Simulation summary

TaTi3Si2Ge2 in Pmmm by MACE-MPA-0 (machine-learned potential) → wavenumber of the lowest-lying optical phonon at the Brillouin zone centre (negative if imaginary) 20.91 cm⁻¹
Li2TaNbO6 in C2/m by MACE-MPA-0 (machine-learned potential) → V/N 12.6 Å³ per atom
NbMoAs2 in Pmm2, +3% biaxial strain in the (010) plane, other dimensions held by PET-OMAD-S (machine-learned potential) → strain energy E_s 27.98 meV per atom, mean in-plane stress σ_∥ (positive = tensile) 8.541 GPa
HfTi3O8 in C222 by r2SCAN → theoretical E_g 2.72 eV
Co3PtSi8 in Pmmm by PET-OMat-S (machine-learned potential) → wavenumber of the lowest-lying optical phonon at the Brillouin zone centre (negative if imaginary) 85.23 cm⁻¹
In2Ga3AlAs6 in P1, +2.4% (001) biaxial strain by r2SCAN → theoretical E_g 0.49 eV
IrCo4Si10 in I4/mmm by MACE-MPA-0 (machine-learned potential) → wavenumber of the lowest-lying optical phonon at the Brillouin zone centre (negative if imaginary) 78.49 cm⁻¹
hexagonal Li3Sb in P63/mmc, on the lattice of Li3Bi by PBEsol → static dielectric constant κ 13.2
Ti3N2O3 in Cm, +1% (010) biaxial strain by PBE → hole eff. mass (directional harmonic avg.) 0.995 m_e, strain energy E_s 1.790 meV per atom, mean in-plane stress σ_∥ (positive = tensile) 2.647 GPa
Sc3AlO6 in Cm, +1.6% strain along the [010] axis, no transverse cell relaxation by PBE → electron effective mass m* 1.69 m_e
wurtzite GaN by Tersoff (force field) (remark: without LO-TO splitting) → top zone-centre optical mode 788 cm⁻¹ [expt.: highest zone-centre phonon = 692 cm⁻¹ (300 K, inelastic x-ray scattering)]
LaLuO3 in P3m1, -1% (0001) biaxial strain by HSE06@PBE → theoretical E_g 6.05 eV [expt.: unstrained LaLuO3 (perovskite, Pnma): optical gap = 5.6 eV]
MgAg3 in Pm-3m, keeping the MgPd3 lattice by PBEsol → C44 86.00 GPa, Poisson's ratio (Hill) 0.367, polycrystalline P-wave velocity 5.083 km/s, aggregate shear-wave velocity V_S 2.326 km/s, θ_D from the mean sound velocity 317.2 K
thiospinel CuV2S4, at 6 GPa by r2SCAN → density of states within about 0.4 eV of the Fermi energy 0.554 states/eV per atom, degree of spin polarisation around E_F 84.77 %, max. atomic spin moment m_s 1.478 μB
Cs4HFBr2 in Cmmm, -3.6% biaxial strain parallel to (010), zero out-of-plane strain by PBE → strain energy E_s 10.62 meV per atom, mean in-plane stress σ_∥ (positive = tensile) -1.305 GPa
AuAg2Cu3 in Fmm2 by MACE-MPA-0 (machine-learned potential) → E_f 0.23 eV per atom